VMnAs (P4/nmm): theory against experiment

Lattice constant c
- calculated, r2SCAN: 6.537 Å
- calculated, PBEsol: 6.357 Å
- experiment: 6.483 Å (diffraction)

Lattice constant a
- calculated, r2SCAN: 3.697 Å
- calculated, PBEsol: 3.565 Å
- experiment: 3.722 Å (diffraction)

Volume
- calculated, PET-OMat-S (machine-learned potential): 14.17 Å³/atom
- calculated, PBEsol: 13.47 Å³/atom
- calculated, r2SCAN: 14.92 Å³/atom
- calculated, HSE06: 15.23 Å³/atom
- calculated, MACE-MPA-0 (machine-learned potential): 13.53 Å³/atom
- calculated, N12: 12.47 Å³/atom
- experiment: 14.97 Å³/atom (diffraction)